DFT results

compound & symmetry & case & experiment & method & remark & result \\
\hline
ordered Hf₀.₅Ti₀.₅VZn₆ & I4/mmm & - & - & PET-MAD-S 1.6 (machine-learned potential) & - & incompressibility 108 GPa \\
alpha-SnSe & Pnma & sheet, 3 layers & SnSe (alpha phase, Pnma): band gap 1.4 eV (few layers, film, 6 layers, 4.2 K, scanning tunneling spectroscopy) & HSE06 & doubtful & calculated electronic band gap 1.26 eV \\
PtPdSi₂ & P2₁/m & - & - & PBE & - & DOS within ~0.2 eV of EF 0.250 states/eV per atom \\
ordered Sn₀.₂₅Si₀.₇₅ & P6̄m2 & neutral missing tin atom (V_Sn), supercell size: 32 atoms, chemical potential limit: Si-rich & - & LAK & doubtful: it includes the strain energy of another functional's geometry & E_f 2.13 eV \\
La4Se3O4 & Amm2 & neutral Se vacancy (5-fold site), 33-atom cell & - & PBEsol & - & largest atomic shift in the host crystal 1.317 Å \\
CoPd & P6̄m2 & - & - & PBEsol & - & enthalpy of formation 0.11 eV per atom \\
InGaS₃(010) slab & Cm & t_film = 3.8 Å & - & PBE & - & E_vac − E_CBM 4.53 eV \\
RuNiSi4 & C2/m & (100) surface, 6.2 Å film & - & PBE & - & electron work function 5.02 eV \\
As2S3 & P21/c & - & a = 4.22, b = 9.57, c = 11.46 Å (monoclinic layered orpiment, powder XRD, on the paper's own axes), density 3.46 g/cm³ (orpiment, monoclinic) & PBE+D3(BJ) & - & length of lattice vector a 4.029 Å; unit-cell parameter b 9.357 Å; unit-cell parameter c 12.22 Å; crystallographic density Dx 3.748 g/cm³; average nearest-neighbor distance 2.295 Å; β (conventional cell) 108.8 degrees \\
HfSnSeSTe₂ & - & 2D sheet & - & PBEsol & - & DOS within ~0.4 eV of EF 0.249 states/eV per atom; enthalpy of mixing from the two-dimensional end members HfSnSe₂Te₂ and HfSnS₂Te₂ of the same structure type 1.353 meV atom⁻¹ \\
Ti2Cl3Br3 & R3 & sheet, 1 layer & - & r2SCAN+rVV10 & - & calculated electronic band gap 0.51 eV \\
AgAu₄CuSn₆ & R3 & - & - & PBEsol & - & calculated electronic band gap 0.00 eV \\
CsKSnCl6 & F-43m & - & - & MACE-MPA-0 (machine-learned potential) & - & polycrystalline longitudinal sound velocity 2.189 km/s; polycrystalline shear wave velocity 1.282 km/s; Debye temperature (elastic) 132.9 K \\
Sc₃InGa₂N₆ & P3m1 & - & - & PBEsol & - & crystallographic density Dx 4.885 g/cm³; average nearest-neighbor distance 2.021 Å; length of lattice vector a 3.410 Å; unit-cell parameter c 15.98 Å; mean In–neighbor distance (4 nearest neighbors) 2.127 Å; mean Ga–neighbor distance (4 nearest neighbors) 2.015 Å \\
antiferrodistortive SrTiO₃(100) slab & - & t_film = 11.1 Å & SrTiO3 (cubic perovskite, Pm-3m): ionisation energy 7.5 eV ((001) face, photoelectron spectroscopy) & PBE & - & ionization potential (IP) 6.18 eV \\
ScAlMgO₄ & R3m & - & - & r2SCAN & doubtful & CBM effective mass 2.44 m₀ \\